Calculated properties

Measurements on RbSc(SeO3)2 (P63mc) find a = 5.593, c = 12.233 Å (298 K, diffraction). Calculations on RbSc(SeO₃)₂ (P6₃mc) with r2SCAN+D3 yield a lattice constant a of 5.613 Å and a lattice constant c of 11.945 Å.
Calculations on InAlP₂ (I-42d) with DFT (PBE) yield a formation energy of -0.44 eV/atom.